| crystal | space group | system | theory | remark | volume [Å³/atom] | measured |
|---|---|---|---|---|---|---|
| NbSn | No. 198 | - | PET-OMat-S (machine-learned potential) | - | 20.5 | - |
| Hg3S2Te | No. 9 | Cc-ordered | PBEsol | doubtful: it relaxed to a cell whose proportions differ from the given one's by over 8% | 28.3 | - |
| V4Nb2MoWS16 | No. 38 | - | rVV10 | - | 18.7 | - |
| ScRh4In3 | No. 47 | -1.5% axial strain in the [010] direction | r2SCAN | - | 16.4 | - |
| Ca2CdAsBi | No. 36 | - | PBEsol | - | 27.1 | - |
| C4N5S3 | P-1 | - | rVV10 | - | 13.6 | volume = 14.26 Å³/atom (293 K, diffraction) |
| V3Ru2 | P4/mmm | -1% biaxial strain in the (110) plane | r2SCAN | - | 13.2 | - |
| HfZr2S3Se3 | No. 8 | +0.8% (001) biaxial strain | rev-vdW-DF2 | - | 24.0 | - |
| α-Ti | P63/mmc | - | spline MEAM (force field) | - | 17.4 | volume = 17.66 Å³/atom (diffraction) |
| Zn5MnPt6 | No. 71 | - | SevenNet-0 (machine-learned potential) | not the ground state | 14.7 | - |
| ordered Ba0.8Sr0.2O | No. 87 | - | r2SCAN | - | 20.5 | - |
| GeSc2S4 | No. 67 | - | PET-OMAD-S (machine-learned potential) | - | 19.9 | - |